{"formula": "CaGeZn", "sg": "P6_3/mmc", "xc": "DFT-r2SCAN", "shear modulus G [GPa]": 40, "elastic modulus (E) [GPa]": 97}
{"formula": "Mo4Ta3Ti2", "sg": "I4/mmm", "xc": "DFT-r2SCAN", "shear modulus G [GPa]": 28, "elastic modulus (E) [GPa]": 81}
{"formula": "L12 Pt3Ga", "sg": "Pm-3m", "xc": "DFT-r2SCAN", "shear modulus G [GPa]": 87, "elastic modulus (E) [GPa]": 234}
{"formula": "Hg2MgTe3", "sg": "Cc", "xc": "r2SCAN+rVV10", "shear modulus G [GPa]": 13, "elastic modulus (E) [GPa]": 35}
{"formula": "lithium hexafluoroantimonate (LiSbF6)", "sg": "R-3", "xc": "r2SCAN+rVV10", "shear modulus G [GPa]": 24, "elastic modulus (E) [GPa]": 56}
{"formula": "As3Ni3Zr2", "sg": "Pnma", "xc": "DFT-r2SCAN", "shear modulus G [GPa]": 72, "elastic modulus (E) [GPa]": 187}
{"formula": "N4NiTi6", "sg": "I4/mmm", "xc": "DFT-r2SCAN", "shear modulus G [GPa]": 129, "elastic modulus (E) [GPa]": 326}
{"formula": "AlSc3Si2", "sg": "Cmcm", "xc": "DFT-r2SCAN", "shear modulus G [GPa]": 65, "elastic modulus (E) [GPa]": 158}
{"formula": "cadmium cyanamide (CdCN2)", "sg": "R-3m", "xc": "r2SCAN+rVV10", "shear modulus G [GPa]": 21, "elastic modulus (E) [GPa]": 59}
{"formula": "ordered Mg0.5Cd0.5GeP2", "sg": "I-4", "xc": "DFT-r2SCAN", "shear modulus G [GPa]": 37, "elastic modulus (E) [GPa]": 95}
{"formula": "sodium cobalt carbonophosphate (Na3Co(CO3)(PO4))", "sg": "P2_1/m", "xc": "r2SCAN+U", "shear modulus G [GPa]": 22, "elastic modulus (E) [GPa]": 59}
{"formula": "D022 niobium trialuminide", "sg": "I4/mmm", "xc": "r2SCAN+rVV10", "shear modulus G [GPa]": 116, "elastic modulus (E) [GPa]": 273}
{"formula": "GaNbZn2", "sg": "P4/mmm", "xc": "r2SCAN+rVV10", "shear modulus G [GPa]": 92, "elastic modulus (E) [GPa]": 229}
{"formula": "CoFeGaV", "sg": "F-43m", "xc": "DFT-r2SCAN", "shear modulus G [GPa]": 110, "elastic modulus (E) [GPa]": 276}
{"formula": "HfPd2", "sg": "I4/mmm", "xc": "DFT-r2SCAN", "shear modulus G [GPa]": 44, "elastic modulus (E) [GPa]": 121}
{"formula": "Zr2V6Sb9", "sg": "P4/nmm", "xc": "DFT-PBEsol", "shear modulus G [GPa]": 62, "elastic modulus (E) [GPa]": 156}
{"formula": "CHfTi2", "sg": "Cmmm", "xc": "DFT-r2SCAN", "shear modulus G [GPa]": 77, "elastic modulus (E) [GPa]": 194}
{"formula": "NZnZr3", "sg": "Cmcm", "xc": "DFT-PBEsol", "shear modulus G [GPa]": 81, "elastic modulus (E) [GPa]": 205}
{"formula": "IrLa3Rh", "sg": "C2/m", "xc": "DFT-r2SCAN", "shear modulus G [GPa]": 18, "elastic modulus (E) [GPa]": 48}
{"formula": "MgSb3Zn3", "sg": "R-3", "xc": "r2SCAN+rVV10", "shear modulus G [GPa]": 17, "elastic modulus (E) [GPa]": 45}
{"formula": "La4Pt2Bi", "sg": "I-42d", "xc": "DFT-r2SCAN", "shear modulus G [GPa]": 15, "elastic modulus (E) [GPa]": 39}
{"formula": "FeV", "sg": "Pm-3m", "xc": "DFT-r2SCAN", "shear modulus G [GPa]": 94, "elastic modulus (E) [GPa]": 221, "experiment": "shear modulus = 65.6 GPa (ultrasonic pulse-echo)"}
{"formula": "AuO2Tl", "sg": "R-3m", "xc": "DFT-PBEsol", "shear modulus G [GPa]": 18, "elastic modulus (E) [GPa]": 51}
{"formula": "ordered ZnTe0.8Se0.2", "sg": "I-4", "xc": "r2SCAN+rVV10", "shear modulus G [GPa]": 26, "elastic modulus (E) [GPa]": 67}
{"formula": "C18Ga17Nb36Si", "sg": "P-6m2", "xc": "DFT-r2SCAN", "shear modulus G [GPa]": 112, "elastic modulus (E) [GPa]": 280}
{"formula": "SmPtAs", "sg": "P63/mmc", "xc": "DFT-r2SCAN", "shear modulus G [GPa]": 51, "elastic modulus (E) [GPa]": 135}
{"formula": "As2Pt2Sr", "sg": "P2_1/c", "xc": "r2SCAN+rVV10", "shear modulus G [GPa]": 35, "elastic modulus (E) [GPa]": 94}
{"formula": "BeSiTa2", "sg": "P2_1/m", "xc": "DFT-r2SCAN", "shear modulus G [GPa]": 150, "elastic modulus (E) [GPa]": 366}
{"formula": "haydeeite (Cl2Cu3H6MgO6)", "xc": "r2SCAN+U+rVV10", "shear modulus G [GPa]": 29, "elastic modulus (E) [GPa]": 74}
{"formula": "Cu2GdO4", "sg": "C2/c", "xc": "DFT-r2SCAN", "shear modulus G [GPa]": 66, "elastic modulus (E) [GPa]": 176}
{"formula": "Ba4BiFeO8", "sg": "Cmmm", "xc": "DFT-r2SCAN", "shear modulus G [GPa]": 48, "elastic modulus (E) [GPa]": 125}
{"formula": "Si16Ti15W", "sg": "Cm", "xc": "DFT-r2SCAN", "shear modulus G [GPa]": 107, "elastic modulus (E) [GPa]": 263}